Calculated properties

Compound, Space group, Theory, Atomic volume [A^3/atom], experiment
Cd2Ga2Se5, "P2_1, No. 4", DFT-r2SCAN, 26, -
Na3BiO4, P2/c, DFT-r2SCAN, 13, volume 13.08 Å³/atom (diffraction)
Mg2Pd5Bi, "Pbam, No. 55", DFT-r2SCAN, 16, -
AsPO4, Pnma, r²SCAN+rVV10, 12, volume 12.71 Å³/atom (diffraction)
Ba8La15RhO32, "R-3m, No. 166", DFT-HSE06, 20, -
LaPdSn2, Cmcm, DFT-r2SCAN, 25, -
CdIn5O8, "F-43m, No. 216", DFT-r2SCAN, 14, -
AgSbS, Pnma, DFT-r2SCAN, 27, -